C6H12MgO14P2 (P-1): theory against experiment

### Volume
| source | value | notes |
|---|---|---|
| expt. | 9.54 Å³/atom | diffraction |
| r2SCAN+rVV10 | 8.99 Å³/atom | calculated |